Simulation summary

formula; symmetry; system; method; remark; result; experiment
Sr3MoO6; R-3; -; HSE06 hybrid DFT; -; volume 15.8 Å³/atom; -
PdAu3; I4/mmm; (213) surface; RPBE; -; surface energy 0.78 J/m2; -
YMn2C2; Fddd; -; r2SCAN meta-GGA; -; calculated band gap 0.00 eV; -
beta-indium monoselenide; P6_3/mmc; Ge substitutional on Se (Ge_Se); the study of a defect (r2SCAN+rVV10, against HSE06's band edges); -; defect's formation energy in mid-gap, under the growth that favours it 1.65 eV; -
Mn3CoSi4; R3; -; r2SCAN+rVV10; -; "shear modulus 108 GPa; Young's modulus 273 GPa"; -
BaLa8CoSi6O26; P3; -; r2SCAN meta-GGA; -; volume 13.8 Å³/atom; -
Y5Si4; P2_1/c; -; r2SCAN meta-GGA; another defect is cheaper; energy of the cheapest swap of two unlike atoms 4.01 eV; -
Zr6As2O; C2/m; (001) surface; r2SCAN meta-GGA; -; surface energy 1.85 J/m2; -
(001) I3Br surface; P-1; -; r2SCAN+rVV10; -; surface energy 0.10 J/m2; -
ZrNi2Si2; I4/mmm; (103) surface; the study of adsorption in HSE06+D4 (starting from r2SCAN's structures); -; "adsorption energy of H by HSE06+D4 -0.49 eV; adsorption energy of CH3 by HSE06+D4 -0.02 eV; adsorption energy of H less that of CH3 by HSE06+D4 -0.47 eV"; -
BaRh2B2; I4/mmm; -; r2SCANh; -; "density 6.95 g/cm³; energy above competing phases -46 meV/atom"; -
(100) PtBiSb surface; P2_13; -; RPBE; -; "adsorption energy of CO by RPBE -0.54 eV; adsorption energy of COOH by RPBE 0.00 eV; adsorption energy of CO less that of COOH by RPBE -0.54 eV"; -
rutile (titania); -; -; r2SCAN meta-GGA; -; volume 10.4 Å³/atom; volume = 10.39 Å³/atom (diffraction)
tetragonal calcium titanium oxide; -; -; r2SCAN+rVV10; -; "density 4.07 g/cm³; energy above competing phases 19 meV/atom; cohesive energy 6.62 eV/atom"; CaTiO3 (orthorhombic perovskite, Pnma): density = 4.03 g/cm³ (from X-ray cell)
triclinic nickel metavanadate; -; -; r2SCAN+U; -; "density 4.36 g/cm³; energy above competing phases 0 meV/atom"; -
gadolinium oxynitrate; Aem2; -; r2SCAN meta-GGA; -; net moment 0.00 μB/atom; -
Au2InGaO4; P-3m1; -; r2SCAN meta-GGA; -; energy of formation -1.20 eV/atom; -
MgTi4Co5; P4/mmm; -; r2SCAN+rVV10; the magnetic order is undecided; "largest atomic moment 1.38 μB; magnetisation 0.28 T; size of the spin polarisation at Fermi level 52 %; lead of parallel spins over the best other order 2 meV per magnetic atom"; -
olivine-type magnesium thioaluminate; -; -; the study of doping limits (r2SCAN, against HSE06's band edges); -; "n-type doping limit below the conduction-band bottom 0.83 eV; p-type doping limit above the valence-band top 0.91 eV; higher doping limit 0.91 eV"; -
(10-1) Sc6GeS5 surface; C2/m; -; RPBE; -; adsorption energy of whole N2 in RPBE -0.18 eV; -
ThMo2Ge2C; P4/mmm; -; r2SCAN+rVV10; -; net moment 0.00 μB/atom; -
(100) manganese aluminum oxide spinel surface; -; -; r2SCAN+U; -; "adsorption energy of H2O on a metal or metalloid ion -0.73 eV; adsorption energy of NH3 on a metal or metalloid ion -0.92 eV; adsorption energy of H2O on a metal or metalloid ion less that of NH3 0.19 eV"; -
La6IrO12; R-3; -; r2SCAN+rVV10; -; volume 15.9 Å³/atom; -
(01-12) BaHgO2 surface; R-3m; -; r2SCAN+rVV10; -; "semilocal electron affinity 1.88 eV; semilocal ionisation energy 4.81 eV"; -